DFT results

| Crystal | Space group | measured | Method | V/N [Å^3/atom] |
|---|---|---|---|---|
| potassium beryllium phosphate | Pna2_1 | volume 12.51 Å³/atom (diffraction) | r²SCAN+rVV10 | 12.3 |
| Ga2S3 | Imm2 | Ga2S3 (Cc): volume 21.34 Å³/atom (294 K, diffraction) | DFT (r2SCAN) | 22.0 |
| CsCl-type lanthanum monoantimonide | - | LaSb (Fm-3m): volume 34.17 Å³/atom (diffraction) | r²SCAN+rVV10 | 30.8 |
| common salt | - | volume 22.42 Å³/atom (295 K, diffraction) | DFT (r2SCAN) | 22.2 |
| Tl2CdLi2Na | P4/mmm | - | DFT (r2SCAN) | 21.8 |
| Pd3Ti | I4/mmm | Pd3Ti (Pm-3m): volume 13.94 Å³/atom (diffraction) | DFT (r2SCAN) | 14.9 |
| Th3GeC | Cmcm | - | DFT (r2SCAN) | 24.5 |
| AuMg2Sr | Cmcm | - | DFT (r2SCAN) | 26.2 |
| CaCs2SiO4 | Cmc2_1 | - | DFT (r2SCAN) | 20.6 |
| diyttrium dioxide sulfide | Immm | - | DFT (r2SCAN) | 19.4 |
| Ir2ZnTe4 | Fd-3m | - | r²SCAN+rVV10 | 25.1 |
| Ag2ZrBr6 | R-3 | - | r²SCAN+D4 | 29.0 |
| LiCaAs | Pnma | - | hybrid DFT (HSE06) | 20.5 |
| HP3-silicon(IV) sulfide | - | volume 21.34 Å³/atom (diffraction) | hybrid DFT (HSE06) | 22.6 |
| AlRe2 | I4/mmm | - | r²SCAN+rVV10 | 14.1 |
| NaLi2PdH3 | P4/mmm | - | DFT (r2SCAN) | 11.0 |
| WSiSe4 | Pca21 | - | r²SCAN+rVV10 | 26.7 |
| Tl4BS3I | Cm | - | DFT (r2SCAN) | 30.8 |
| Y3Si2C2 | Cmmm | - | DFT (r2SCAN) | 18.7 |
| Tl4TmNa3 | I-4m2 | - | DFT (r2SCAN) | 25.7 |
| Ca2MgAl3 | R-3m | - | DFT (PBEsol) | 22.2 |
| ScLiH2O | P-6m2 | - | DFT (r2SCAN) | 9.1 |
| Sn4Mo3Y2 | P2_1/c | - | DFT (r2SCAN) | 21.2 |
| Bi(CO3)(OH) | P2_12_12_1 | - | hybrid DFT (HSE06) | 11.9 |